DFT results

bronze-phase titanium(IV) oxide | DFT-r2SCAN | E_form -3.33 eV/atom; vs measured: TiO2 (rutile, P42/mnm): formation enthalpy = -944 kJ/mol (298.15 K)
Si3GeSn2 (Imm2) | DFT-PBEsol | volume per atom 24.9 Å^3/atom
Y2In2AlGa3O12 (R3) | SevenNet-l3i5+D3(BJ) (machine-learned potential) | arithmetic mean of the Voigt and Reuss shear moduli 68.28 GPa | VRH-averaged elastic modulus E 180.8 GPa | c11 296.7 GPa | c12 157.0 GPa | c13 111.7 GPa | c33 221.4 GPa
Bi3GaO6 (R3) | DFT-PBE | effective mass of electrons 1.45 mₑ
SnSi7(010) (Cmm2), 14.3 Å layer with hydrogen surface passivation | DFT-PBEsol | EA 4.01 eV
C54 TiGe2 (Fddd), (100) surface, 5.0 Å film | DFT-PBEsol | ⟨d_NN⟩ 2.512 Å | film thickness t from the outermost nuclear positions 3.458 Å | shortest interatomic distance d_min 2.464 Å
Sn3S2Se4 (C2/m), freestanding sheet, 2 layers thick | PBE+D3(BJ) | cleaving energy 0.35 J/m²
Cs2H4AsPO8 (Pm) | DFT-PBEsol | E_form -1.68 eV/atom
CrNbO4 (I-4m2), (100) surface, 3.9 Å film | AM05 (remark: doubtful: it includes the strain energy of another functional's geometry) | surface formation energy 0.62 J/m²
NiAs-type chromium monoantimonide(10-10), t_film = 3.5 Å | DFT-PBE | ⟨d_NN⟩ 2.678 Å | film thickness t from the outermost nuclear positions 1.992 Å | shortest interatomic distance d_min 2.678 Å
Mg3ZnO4(11-20) (R-3m), t_film = 4.5 Å | DFT-PBEsol | EA 3.65 eV
zinc-blende GaP (F-43m), (110) surface, 9.7 Å film | DFT-PBE | calculated E_gap 1.05 eV; vs measured: bulk GaP (F-43m): band gap = 2.26 eV (approximate)
zirconium(III) nitride (P63/mmc) | DFT (LDA) (remark: doubtful) | ⟨v_F⟩ 4.795 10⁵ m/s
HgGeSb2 (R3m) | DFT (LDA) | E_form 0.16 eV/atom
germanous oxide (P4/nmm), neutral germanium vacancy (VGe), supercell of 32 atoms | r2SCAN+rVV10 | mean radial displacement of the defect's first coordination shell (positive outward) 0.166 Å | displacement d_max of the most displaced host atom 0.167 Å
chalcopyrite MgSnAs2 (I-42d), (110) surface, 6.5 Å film | PBEsol+D3(BJ) (remark: doubtful: it includes the strain energy of another functional's geometry) | surface formation energy 0.87 J/m²
MgBC (P-6m2) | PET-OMAD-S (machine-learned potential) | E_form -0.02 eV/atom
gallium monosulfide (R-3m), freestanding sheet, 2 layers thick | r2SCAN+rVV10 | ionization potential (IP) 6.19 eV; vs measured: GaS (P63/mmc): ionisation energy = 6.5 eV (ultraviolet photoemission in ultrahigh vacuum)
VSnS4 (P2/m), freestanding sheet, 1 layer thick | PBE+D3(BJ) | E_form -0.54 eV/atom
HfTaSi4 (P21/m) | DFT-r2SCAN (remark: doubtful: it includes the strain energy of another functional's geometry) | E_form -0.39 eV/atom
L12 Ag3In(111), t_film = 4.8 Å | DFT-PBEsol (remark: doubtful) | N(E) within ~0.2 eV of E_F 0.330 states/eV per atom
Ca4PSbO (I4mm) | MACE-MPA-0 (machine-learned potential) (remark: without LO-TO splitting) | highest phonon wavenumber at q = 0 (without LO–TO splitting) 375 cm⁻¹
HfTiPtSe6 (P3m1), neutral Pt-on-Ti antisite, 36-atom cell, from the pure elements | PBE+D3(BJ) | ΔE_f 2.67 eV
TaGeSi (P3212), tin incorporated on the tantalum sublattice (SnTa), 1 in every 9 substituted | LAK | N(E) within ~0.4 eV of E_F 0.319 states/eV per atom
BaAlBTiO6 (R3) | DFT-PBE | volume per atom 13.5 Å^3/atom
NbWMo(010) (Fmm2), t_film = 11.3 Å | DFT-PBEsol | ⟨d_NN⟩ 2.701 Å | film thickness t from the outermost nuclear positions 9.058 Å | shortest interatomic distance d_min 2.665 Å
Fe3PtPdNi(010) (Amm2), t_film = 7.4 Å | DFT-PBEsol | N(E) within ~0.2 eV of E_F 0.911 states/eV per atom | spin polarisation in the vicinity of the Fermi level -69.71 % | maximum local spin moment 3.009 μB
MgZnF4 (Cmmm), (100) surface, 6.5 Å film | DFT (LDA) | calculated minimum direct band gap 4.786 eV
hexagonal lanthanum oxysulphide(11-20), t_film = 8.1 Å | PBE+D3 | calculated minimum direct band gap 2.638 eV
MgCd3Zn4O8 (P3m1) | DFT-PBEsol | lattice parameter a 6.719 Å | lattice constant c 5.485 Å
LaYTa2O8 (P2), neutral native tantalum interstitial (Ta_i), supercell of 24 atoms | vdW-DF-cx | total magnetic moment per cell 0.996 μB | maximum local spin moment 0.384 μB
Al2NP (P3m1), (11-20) surface, 8.6 Å film | DFT-PBE (remark: doubtful: it includes the strain energy of another functional's geometry) | surface formation energy 0.28 J/m²